Calculated properties

Within r2SCAN+rVV10, Li2PbTeO6 (R3) is found to have a net magnetization of 0.0 μB/atom.
NbS2 (I4/mcm) was studied in r²SCAN, where its net magnetization equals 0.0 μB/atom.
Ti17O32 (C2/m) was studied in r²SCAN (remark: the magnetic order is undecided), where its net magnetization equals 0.0 μB/atom.
Within r²SCAN, GeNb2O6 (Cc) is found to have a net magnetization of 0.0 μB/atom.
Within r²SCAN, Ba3ZnO (Cmcm) is found to have a net magnetization of 0.0 μB/atom.
Within r²SCAN, PbZrO3 (R3c) is found to have a net magnetization of 0.0 μB/atom.
Within PBEsol, Ti30WMo6N39 (P-31m) is found to have a net magnetization of 0.0 μB/atom.
Within r²SCAN, Y6Ni16SnGe6 (Fm-3m) is found to have a net magnetization of 0.0 μB/atom.
Within r²SCAN, MgO (P-6m2) is found to have a net magnetization of 0.0 μB/atom.
Within r²SCAN, Tm3AsSe2 (Immm) (remark: 4f moments left out) is found to have a net magnetization of 0.0 μB/atom.
Within r²SCAN, Y3TaPd12 (P4/mmm) is found to have a net magnetization of 0.0 μB/atom.
CePt3 (Pm-3m) was studied in r²SCAN, where its net magnetization equals 0.0 μB/atom.
In experiments on YbCo2Si2 (I4/mmm), the saturation moment per atom is 0.28 μB (in a saturating field, along a, 0.05 K, Faraday magnetometry). YbCo2Si2 (I4/mmm) was studied in r²SCAN (remark: the magnetic order is undecided), where its net magnetization equals 0.1 μB/atom.
Within r2SCANh, Ca16La7ZnSb8O48 (P1) (remark: the magnetic order is undecided) is found to have a net magnetization of 0.0 μB/atom.
TaV4W17SnAs (I4mm) was studied in r²SCAN (remark: the magnetic order is undecided), where its net magnetization equals 0.0 μB/atom.
Os2TaAl (Fm-3m) was studied in r²SCAN, where its net magnetization equals 0.0 μB/atom.
Within r²SCAN, Co5Ga4Ge (C2/m) is found to have a net magnetization of 0.0 μB/atom.
Hf2ZrC3 (P-3m1) was studied in r²SCAN, where its net magnetization equals 0.0 μB/atom.
Within r²SCAN, ErTmAu2 (P21/m) (remark: 4f moments left out) is found to have a net magnetization of 0.0 μB/atom.
Cs2Pt2In (R-3m) was studied in r2SCAN+rVV10, where its net magnetization equals 0.0 μB/atom.
Ti39N41 (P-3m1) was studied in r²SCAN, where its net magnetization equals 0.0 μB/atom.
Sc3B2C3 (Cmmm) was studied in r²SCAN, where its net magnetization equals 0.0 μB/atom.
Within r2SCAN+U+rVV10, orthorhombic CuGeO3 is found to have a net magnetization of 0.0 μB/atom.
LaTiGe3 (P6_3/mmc) was studied in r²SCAN, where its net magnetization equals 0.0 μB/atom.
TiInB (Cmmm) was studied in r²SCAN, where its net magnetization equals 0.0 μB/atom.
Within r2SCAN+U, TlMnF3 (Pm-3m) is found to have a net magnetization of 0.0 μB/atom.
LaEuZnTaO6 (Pc) was studied in r²SCAN (remark: the magnetic order is undecided), where its net magnetization equals 0.7 μB/atom.
Within r²SCAN, 2Ha-TaSe2 is found to have a net magnetization of 0.0 μB/atom.
Within HSE06, MgZnO2 (P4/mmm) is found to have a net magnetization of 0.0 μB/atom.
Within r²SCAN, Nb3Be2 (P4/mbm) is found to have a net magnetization of 0.0 μB/atom.
Within r²SCAN, KBa3Pb3Cl13 (R3) is found to have a net magnetization of 0.0 μB/atom.
Within r²SCAN, BaSnO3 (P6_3/mmc) is found to have a net magnetization of 0.0 μB/atom.